First-principles data

- K2Na2HgAs2(11-20) (No. 166), 8.0 Å film: r2SCAN meta-GGA EA 2.43 eV
- BaFeTeO6(11-20) (No. 149), 5.1 Å film: HISS EA 4.91 eV
- BeSe, isolated sheet: r2SCAN meta-GGA EA 2.45 eV
- RaF2 (Fm-3m), (110) surface, 4.5 Å film: r2SCAN meta-GGA EA 0.71 eV
- CdZn2Te3 (Imm2), (010) surface, 6.6 Å film: r²SCAN+D4 EA 3.67 eV
- In2HfSiO7(010) (No. 8), 13.2 Å film: HISS EA 3.39 eV
- KBr3(010) (No. 2), 12.3 Å film: HSE06 hybrid DFT EA 4.65 eV
- ZrSe2 (No. 186), isolated sheet, 4 layers: TASK (remark: doubtful) EA 4.92 eV; vs observed: ZrSe2 (P-3m1): electron affinity 5.02 eV ((001) face, photoemission threshold minus known band gap)
- EuCrO4 (I41/amd), (110) surface, 5.2 Å film: HISS EA 4.98 eV
- AgAlO2, (100) slab, about 11 Å thick, with Na for the outermost Ag: HSE06 hybrid DFT EA 3.61 eV
- YScIn2N4(100) (No. 119), 11.8 Å film: HSE06 hybrid DFT EA 2.54 eV
- B5N4P(100) (No. 82), 6.0 Å film: DFT (PBEsol) EA 4.18 eV
- PbO2(001) (No. 62), 11.3 Å film: r2SCAN meta-GGA EA 7.46 eV
- theta-Al2O3(100) (No. 12), 11.5 Å film: r2SCAN meta-GGA EA 1.94 eV; vs observed: Al2O3 (amorphous): electron affinity 3 eV
- V2CdBr6, isolated sheet: DFT (PBEsol) EA 3.57 eV
- Tl2ZnF4(100) (No. 139), 6.2 Å film: HISS EA 2.72 eV